{"formula": "boron nitride", "case": "Si-on-B substitution (Si_B) in a sheet, with 11.1% silicon", "xc": "HSEsol", "remark": "doubtful", "electron affinity (EA) [eV]": 2.48}
{"formula": "GaAlIn4Se6", "case": "nanosheet", "xc": "DFT (PBEsol)", "remark": "doubtful", "electron affinity (EA) [eV]": 4.24}
{"formula": "PtSnSe2S2", "case": "nanosheet", "xc": "DFT (PBE)", "electron affinity (EA) [eV]": 4.65}
{"formula": "cesium monoxide (11-20) surface", "sg": "No. 166", "case": "8.5 Å slab", "xc": "PBE+D3(BJ)", "electron affinity (EA) [eV]": 1.43, "observed": "Cs2O (R-3m): electron affinity 0.6 eV (n-type)"}
{"formula": "t-hafnium dioxide (100) surface", "case": "8.8 Å slab", "xc": "DFT-LDA", "electron affinity (EA) [eV]": 2.12, "observed": "HfO2 (phase not stated): electron affinity 2.5 eV"}
{"formula": "wurtzite cadmium(II) sulfide (11-20) surface", "case": "8.3 Å slab", "xc": "HSE06@PBE", "electron affinity (EA) [eV]": 4.04, "observed": "CdS (P63mc): electron affinity 4.8 eV (single crystal, photoemission)"}
{"formula": "ordered Hf0.5Ti0.5O2 (001) surface", "sg": "No. 4", "case": "15.1 Å slab", "xc": "DFT (PBEsol)", "electron affinity (EA) [eV]": 1.86}
{"formula": "Cd2SbPS6", "sg": "No. 8", "case": "nanosheet, 1 ML", "xc": "PBE+D3", "remark": "doubtful", "electron affinity (EA) [eV]": 4.92}
{"formula": "zincblende Si0.5Ge0.5 (110) surface", "sg": "No. 216", "case": "hydrogen-terminated film, 17.7 Å thick", "xc": "DFT-LDA", "electron affinity (EA) [eV]": 3.79}
{"formula": "bismuth(III) telluride", "sg": "No. 166", "case": "nanosheet, 3-layer", "xc": "rev-vdW-DF2", "electron affinity (EA) [eV]": 4.74, "observed": "Bi2Te3 (R-3m): electron affinity 5.2 eV"}
{"formula": "ordered InP0.5As0.5 (11-20) surface", "sg": "No. 160", "case": "8.6 Å slab", "xc": "DFT-LDA", "electron affinity (EA) [eV]": 4.23}
{"formula": "ZnO", "case": "(100) film, about 11 Å thick, with Cd for the outermost Zn", "xc": "HSEsol", "electron affinity (EA) [eV]": 4.43}